Simulation summary

## B2AsSb [R3m], neutral vacant As site, 28-atom cell
revPBE+D3(BJ) results
remark: doubtful
net magnetic moment of the simulation cell (spin only): 1 μ_B
largest local spin magnetic moment μ_spin: 0.552 μ_B

## gamma-sodium ferrite, neutral Li in an interstitial position, 32-atom cell, from the pure elements
r²SCAN results
remark: doubtful: it includes the strain energy of another functional's geometry
defect formation enthalpy ΔHf: -0.41 eV

## Pd, (111) film, about 9 Å thick, with Ag for the outermost Pd
GGA-PBEsol results
work function φ: 4.80 eV

## SnLa3 [Pm-3m]
GGA-PBE results
mean atomic volume: 32.2 Å³ per atom
experiment: volume 33.65 Å³/atom (diffraction)

## ordered InSe0.75S0.25 [C2/m]
PBE+D3(BJ) results
mean atomic volume: 28.6 Å³ per atom

## potassium thioantimonate [I-43m], (001) surface plane, 15.3 Å film
GGA-PBEsol results
γ_surf: 0.25 J/m2

## Y3ThN4 [Pm-3m]
GGA-PBEsol results
E_f: -1.80 eV per atom

## Y2CSe [R-3m], (11-20) surface plane, 3.7 Å film
GGA-PBEsol results
average distance from each atom to its closest neighbor: 2.359 Å
slab thickness d between the centres of the outermost atoms: 2.541 Å
shortest interatomic distance d_min: 2.208 Å

## PtZrSe4 [P2/m]
PBE+D3(BJ) results
mean interlayer distance: 5.882 Å

## IrSrO3 [Cmcm]
GGA-PBE results
near-Fermi-level density of states (DOS, window half-width ≈ 0.4 eV): 0.470 states/eV per atom
near-EF spin polarization: -9.91 %
largest local spin magnetic moment μ_spin: 0.217 μ_B

## BaSrTi2O6 [R3m], neutral Ti vacancy (site 1 of 2), 30-atom cell, from the pure elements
r²SCAN results
remark: doubtful: it includes the strain energy of another functional's geometry
defect formation enthalpy ΔHf: 15.31 eV

## InN, (110) film, about 11 Å thick
PBE0@PBE results
calculated min. direct gap: 1.446 eV

## Zr2Si [I4/mcm], (101) surface, 6.2 Å film
vdW-DF-cx results
remark: doubtful: it includes the strain energy of another functional's geometry
γ_surf: 2.39 J/m2

## Th2Sn3Bi3 [R-3m], Pb substituting for Sn, 1 in 12
r²SCAN+SOC results
near-Fermi-level density of states (DOS, window half-width ≈ 0.4 eV): 0.587 states/eV per atom

## ordered Cd0.75Zn0.25Te [Cm]
SevenNet-l3i5+D3(BJ) (machine-learned potential) results
E_f: -0.36 eV per atom

## Bi2Te2S, neutral vacant Te site in a sheet, 35-atom cell
HSEsol results
calculated widest gap in the density of states around EF: 1.161 eV
calculated HOMO-LUMO energy gap ΔEHL: 1.161 eV